Calculated properties

| Formula | Symmetry | System | Method | Remark | Result | measured |
|---|---|---|---|---|---|---|
| trigonal Ta2CO | P-3m1, No. 164 | - | HSE06 | - | enthalpy of formation -0.87 eV atom⁻¹ | - |
| rhombohedral CrTiC2 | R3m, No. 160 | keeping the TiMoC2 lattice | HSE06 | - | lowest zone-center optical phonon frequency (negative if imaginary) 211.9 cm^-1 | - |
| MgCu2SiS4 | I-42m | - | LDA | - | B_0 89 GPa | - |
| monoclinic VY4P2Se | P2/m, No. 10 | - | PBEsol | - | isotropic aggregate V_P 4.997 km/s; v_t (polycrystal) 2.685 km/s; θ_D from the mean sound velocity 313.4 K | - |
| hexagonal GaInCu2Ti2 | P-6m2, No. 187 | - | PBEsol | without LO-TO splitting | top zone-centre optical mode 268 cm^-1 | - |
| rhombohedral ordered Cd0.25Mg0.75S | R-3m, No. 166 | - | WC | - | computed smallest direct gap 2.175 eV | - |
| Cd2Hg4SeS5 | Cm | - | r²SCAN | - | density ρ 6.642 g cm⁻³; mean NN distance 2.560 angstrom; cell length a 7.295 angstrom; b 12.63 angstrom; unit-cell edge length c 6.875 angstrom; conventional unit cell angle β 90.01 ° | - |
| rhombohedral Zn4Be4S5Se3 | R3m, No. 160 | - | PBEsol | - | lowest zone-center optical phonon frequency (negative if imaginary) 35.62 cm^-1; ε_∞ (isotropic average) 6.061; κ_l,avg (300 K) 18.97 W/m-K; phonon thermal conductivity κ_ph in the plane normal to c at 300 K 22.14 W/m-K; κ_L along the c axis at 300 K 12.63 W/m-K; directionally averaged lattice thermal conductivity at 300 K without isotope scattering 20.56 W/m-K | - |
| rock-salt TiN | Fm-3m | +2% biaxial strain in the (111) plane, other dimensions held | MEAM (force field) | - | energy relative to the unstrained structure 17.11 meV atom⁻¹; ⟨σ_∥⟩ (tension positive) 13.67 GPa | - |
| Heusler TaRu2Al | Fm-3m | - | HSE06 | doubtful | computed smallest direct gap 0.874 eV | - |
| monoclinic Pd6VTiSc4 | C2/m, No. 12 | - | PBEsol | without LO-TO splitting | top zone-centre optical mode 251 cm^-1 | - |
| rhombohedral W2N | R-3m, No. 166 | 8 GPa | PET-OMat-S (machine-learned potential) | - | average volume per atom 11.9 Å3/atom | - |
| orthorhombic Zn4BeSe3Te2 | Imm2, No. 44 | - | r²SCAN | - | CBM effective mass 0.15 m0 | - |
| hexagonal ZnCaOSe | P63mc, No. 186 | - | r²SCAN | - | average volume per atom 18.7 Å3/atom | - |
| hexagonal Al3Li2Sr | P6/mmm, No. 191 | - | HISS | without LO-TO splitting | top zone-centre optical mode 435 cm^-1 | - |
| monoclinic ZnSiP2 | Cm, No. 8 | - | HSE06 | - | density ρ 3.369 g cm⁻³; mean NN distance 2.259 angstrom; cell length a 12.48 angstrom; b 3.747 angstrom; unit-cell edge length c 6.634 angstrom; conventional unit cell angle β 99.01 ° | ZnSiP2 (I-42d): density 3.39 g/cm³ (X-ray) |
| SnPt3S8 | P-3m1 | - | HSE06+D3(BJ) | - | computed energy band gap 0.85 eV | - |
| double perovskite GdBa2SbO6 | - | - | r2SCAN+SOC | - | net magnetization 0.70 μB/atom | - |
| monoclinic VAg2PO6 | C2/m, No. 12 | - | PBEsol | - | computed energy band gap 1.43 eV | - |
| tetragonal Ga4Ta4Sc3Hf | I4mm, No. 107 | - | r²SCAN | - | average volume per atom 19.2 Å3/atom | - |
| monoclinic In2Al2PAs3 | C2/m, No. 12 | +2.4% biaxial strain parallel to (001) | CHGNet 0.3.0 (machine-learned potential) | - | energy relative to the unstrained structure 15.98 meV atom⁻¹; ⟨σ_∥⟩ (tension positive) 1.913 GPa | - |
| tetragonal Rh2KP2 | I4/mmm, No. 139 | - | r²SCAN | - | near-Fermi-level density of states (DOS, window half-width ≈ 0.2 eV) 0.293 states/eV per atom; isotropically averaged Drude plasma energy 3.522 eV; Drude ħω_p (ab-plane component) 4.257 eV; c-axis Drude plasma frequency 0.984 eV; (ρλ)_avg over directions 24.12 10⁻¹⁶ Ω m²; (ρλ)_ab 16.48 10⁻¹⁶ Ω m² | - |
| Cu2B2S3Se | C2 | +1% biaxial strain in the (001) plane | PBEsol | - | static k value 10.1 | - |
| scheelite VScO4 | - | +1.5% biaxial strain parallel to (001) | MS-B86bl | - | average volume per atom 11.0 Å3/atom | unstrained VScO4 (I41/amd): volume 11.72 Å³/atom (diffraction) |
| cubic LaO2 | Fm-3m, No. 225 | - | optB88-vdW | - | near-Fermi-level density of states (DOS, window half-width ≈ 0.2 eV) 1.961 states/eV per atom; avg. Fermi velocity v_F 1.590 10⁵ m/s; energy relative to the Immm phase 180.5 meV atom⁻¹ | - |
| hexagonal La2O3 | - | +1.6% biaxial strain parallel to (10-10) | DD-r2SCANH | - | computed smallest direct gap 6.122 eV | La2O3 (C-form, Ia-3): optical gap 5.6 eV (film, onset of strong absorption, UV absorption edge) |
| SnTiS2Se2 | P3m1 | at 8 GPa | rVV10 | - | lowest zone-center optical phonon frequency (negative if imaginary) 28.01 cm^-1 | - |
| monoclinic VHfSi2O7 | C2, No. 5 | 3 GPa | PBEsol+DMFT | - | maximum long-time d-shell magnetic moment in the paramagnetic phase 2.941 μ_B; largest instantaneous d-electron local moment 3.004 μ_B | - |
| monoclinic MgAs2 | P21/m, No. 11 | - | AM05 | - | average volume per atom 19.9 Å3/atom | - |
| trigonal Zr3SnSTe7 | P3m1, No. 156 | (0001) in-plane biaxial strain of -3.6%, no out-of-plane cell relaxation | MS2 | - | near-Fermi-level density of states (DOS, window half-width ≈ 0.4 eV) 0.364 states/eV per atom | - |
| rhombohedral TlIO3 | R3m, No. 160 | - | LDA | - | average volume per atom 16.4 Å3/atom | - |
| orthorhombic PdSi | - | uniaxial strain ∥ [001]: -1.2% | PET-OMat-S (machine-learned potential) | - | energy relative to the unstrained structure 0.730 meV atom⁻¹; uniaxial stress σ (positive in tension) -1.240 GPa | - |